{"formula": "ZnIn2Te2Se2", "sg": "C2", "xc": "PBEsol", "V/N [A^3/atom]": 30}
{"formula": "cubic CdF6Na2", "sg": "#225", "xc": "WC", "V/N [A^3/atom]": 14}
{"formula": "wolframite-type MgMoO4", "sg": "P2/c", "case": "at 4 GPa", "xc": "BLYP", "V/N [A^3/atom]": 11, "measured": "MgMoO4 (C2/m) at ambient pressure: volume = 13.23 Å³/atom (293 K, diffraction)"}
{"formula": "monoclinic O4PbPt", "sg": "#10", "xc": "MACE-MPA-0 (machine-learned potential)", "V/N [A^3/atom]": 13}
{"formula": "tetragonal CsMg4Sb3", "sg": "#123", "case": "at p = 2 GPa", "xc": "r2SCAN", "V/N [A^3/atom]": 30}
{"formula": "orthorhombic Pd5Ta", "sg": "#65", "case": "under biaxial strain of +1.6% in the (010) plane", "xc": "GAM", "V/N [A^3/atom]": 16}
{"formula": "orthorhombic Hg2MgS3", "sg": "#71", "xc": "LDA", "V/N [A^3/atom]": 19}
{"formula": "tetragonal Al2BaGaSi", "sg": "#107", "xc": "LDA+U", "V/N [A^3/atom]": 21}
{"formula": "tetragonal AlAsP4Sb4", "sg": "#119", "xc": "PET-OMAD-S (machine-learned potential)", "V/N [A^3/atom]": 26}
{"formula": "trigonal AsB2P", "sg": "#156", "case": "superlattice, 3/3 stacking", "xc": "PET-MAD-S 1.6 (machine-learned potential)", "V/N [A^3/atom]": 13}
{"formula": "rhombohedral Se2Te", "sg": "#166", "case": "+1% [1-100] uniaxial strain", "xc": "LDA", "V/N [A^3/atom]": 27}
{"formula": "Ni4LiSb", "sg": "C2/m", "xc": "MACE-MPA-0 (machine-learned potential)", "V/N [A^3/atom]": 12}
{"formula": "orthorhombic Mo3Ta", "sg": "#63", "xc": "MACE-MPA-0 (machine-learned potential)", "V/N [A^3/atom]": 16}
{"formula": "Sn2Ge5C", "sg": "Cmm2", "case": "+0.8% biaxial strain in the (100) plane", "xc": "GFN1-xTB (tight binding)", "V/N [A^3/atom]": 22}
{"formula": "tetragonal MgSnTa2", "sg": "#123", "xc": "optB86b-vdW", "V/N [A^3/atom]": 19}
{"formula": "OsGaAl", "sg": "I4mm", "xc": "PET-OMat-S (machine-learned potential)", "V/N [A^3/atom]": 14}
{"formula": "trigonal C4HfMoSi2", "sg": "#156", "case": "under biaxial strain of -2% in the (0001) plane", "xc": "PBEsol", "V/N [A^3/atom]": 12}
{"formula": "tetragonal AgCr2O8Sc", "sg": "#119", "xc": "HSE06", "V/N [A^3/atom]": 13}
{"formula": "tetragonal P3Y2Zr", "sg": "#139", "case": "under biaxial strain of -0.5% in the (001) plane", "xc": "PBEsol", "V/N [A^3/atom]": 20}
{"formula": "Nb3Pt2", "sg": "I4/mmm", "xc": "r²SCAN-L", "V/N [A^3/atom]": 17}
{"formula": "trigonal HfN3NbRu", "sg": "#149", "xc": "PBEsol", "V/N [A^3/atom]": 11}
{"formula": "VClBr3", "sg": "Pmn21", "case": "at 4 GPa", "xc": "r²SCAN+rVV10", "V/N [A^3/atom]": 26}
{"formula": "monoclinic Cd2HgMg2SeTe4", "sg": "#8", "xc": "optPBE-vdW", "V/N [A^3/atom]": 35}
{"formula": "orthorhombic AlCuMg", "sg": "#63", "xc": "r2SCAN", "V/N [A^3/atom]": 16}